Computed values

GeMg$_{2}$Se$_{3}$ in #164 was studied in PET-OMAD-S (machine-learned potential), where its volume equals 20.9 Å^3/atom. Br$_{4}$F$_{2}$Zn$_{3}$ in #139 was studied in PET-MAD-S 1.6 (machine-learned potential), where its volume equals 24.2 Å^3/atom. Pd in Fm-3m was studied in DFT-r2SCAN, where its volume equals 15.0 Å^3/atom. In experiments on Pd (Fm-3m), the volume is 14.75 Å³/atom (diffraction). Within MACE-MPA-0+D3(BJ) (machine-learned potential), S$_{2}$Se in #5 (remark: doubtful: it relaxed to a cell whose proportions differ from the given one's by over 8%) is found to have a volume of 27.2 Å^3/atom.